* rock-salt tantalum(IV) carbide, at a pressure of 7.5 GPa: GGA-PBEsol elastic constant C44 188.5 GPa, Poisson's ratio (Hill average) 0.235, longitudinal speed of sound in a polycrystal 6.856 km/s, transverse speed of sound in a polycrystal 4.037 km/s, elastic Debye temperature 604.3 K [lab value: TaC (B1, Fm-3m) at ambient pressure: C44 = 153 GPa (single crystal, ultrasonics); TaC (Fm-3m) at ambient pressure: Poisson's ratio = 0.24 (experiment of Brown et al. 1966); TaC (NaCl type, Fm-3m) at ambient pressure: Debye temperature = 572 K (from elastic constants)]